Computed values

GW (G0W0 from HSE06) predicts that AlWN3 in Ama2 has a calculated E$_{g}$ (direct) of 3.397 eV.

DFT-PBEsol gives Ca$_{2}$Ba$_{2}$P$_{2}$O in I4/mmm a mean atomic volume of 24.9 A^3/atom.

TPSSh gives Hg$_{2}$Cd$_{3}$MgTe$_{6}$ in P3m1 a calculated energy band gap of 0.81 eV.

DFT-PBEsol gives NaSbS$_{2}$ in R3m a bulk elastic modulus of 46 GPa.

mBEEF predicts that Ba2BeN2 in I4/mmm (-0.75% uniaxial strain along [100]) has a calculated E$_{g}$ (direct) of 1.356 eV.

DFT-PBEsol predicts that BaMgLi2V2O8 in P-3 has an elastic tensor component C$_{33}$ of 140.8 GPa, an elastic tensor component C$_{44}$ of 49.04 GPa, a Poisson's ratio (Hill) of 0.264, a longitudinal sound speed in the polycrystalline material of 6.049 km s⁻¹, an isotropic aggregate V$_{S}$ of 3.426 km s⁻¹ and a Debye temperature from elastic constants of 495.2 K.

hybrid DFT (HSE06) predicts that MgZn2O3 in P3m1 (+1.5% biaxial strain in the (0001) plane) has a calculated energy band gap of 2.94 eV. In experiments on MgZn2O3 (alloy, P63mc), the band gap is 3.99 eV (film, optical transmission).

r²SCAN+D3(BJ) gives BaInCu2 in R3m a DOS within ~0.2 eV of E$_{F}$ of 0.515 states/eV per atom and an average Fermi velocity of 5.030 10⁵ m/s.

hybrid DFT (HSE06) predicts that Zn$_{2}$GeSiP$_{4}$ in I-4 has a calculated energy band gap of 1.91 eV.

DFT-PBEsol gives AgKTe in P6$_{3}$/mmc an electron band mass of 0.06 m_0.

HSEsol gives L12 PtNi3 in Pm-3m a magnetization M of 0.71 Bohr magnetons per atom. In the lab, it shows a saturation moment per atom of 0.38 μB (Cu3Au type (L1_2), ordered, annealed, ordered; extrapolated to 0 K).

DFT (r2SCAN) gives Hf$_{2}$PbSrS$_{4}$O$_{2}$ in Imm2 a polycrystalline shear modulus in the Voigt-Reuss-Hill approximation of 39.84 GPa, a Young's modulus E in the Hill approximation of 102.7 GPa, a largest normal-mode wavenumber at the simulation cell's Brillouin-zone center of 734.6 1/cm, a Poisson's ratio (Hill) of 0.288, a longitudinal sound speed in the polycrystalline material of 4.535 km s⁻¹ and an isotropic aggregate V$_{S}$ of 2.474 km s⁻¹.

WC predicts that InCu$_{2}$BaS$_{4}$ in I222 has a DOS within ~0.2 eV of E$_{F}$ of 0.412 states/eV per atom.

MACE-MPA-0+D3(BJ) (machine-learned potential) predicts that HfZnSc$_{2}$O$_{6}$ in R3 has a lowest zone-center optical phonon frequency (negative if imaginary) of 116.4 1/cm.

DFT (LDA) gives WZnF$_{6}$ in P312 (remark: doubtful: a missing or small moment may come from starting with too little spin, or none) a formation energy per atom of -2.43 eV per atom.

DFT (r2SCAN) gives Ga$_{2}$Au$_{2}$Ba in I4/mmm a formation energy per atom of -0.62 eV per atom.

DFT (r2SCAN) predicts that Cu$_{2}$Ba$_{4}$Sb$_{3}$P in Cm has a mean atomic volume of 33.2 A^3/atom.

DFT-PBEsol predicts that CaSr$_{2}$BaSe$_{4}$ in Cmmm (+0.75% biaxial strain in the (010) plane) has a total energy per atom referenced to zero strain of 1.168 meV per atom and a mean in-plane stress σ$_{∥}$ (positive = tensile) of 0.819 GPa.

hybrid DFT (HSE06) gives Sn$_{2}$HfSr$_{2}$BaO$_{9}$ in P3m1 (remark: doubtful) an orientationally averaged effective hole mass (harmonic average) of 1.125 m_0.

hybrid DFT (HSE06) predicts that SrBaGe in F-43m has a formation energy per atom of -0.54 eV per atom.

DFT-PBEsol gives Au$_{2}$RbCs$_{3}$AsP in Pm a bulk elastic modulus of 19 GPa.

MACE-MPA-0+D3(BJ) (machine-learned potential) gives ZnCs4P2 in R-3m a formation energy per atom of -0.36 eV per atom.

DFT (r2SCAN) predicts that Ta$_{4}$NbHf$_{3}$Ge$_{4}$ in Amm2 has a mean Nb–neighbor distance (5 nearest neighbors) of 2.768 Å.

hybrid DFT (HSE06) predicts that InOsMoLi in F-43m has a formation energy per atom of 0.00 eV per atom.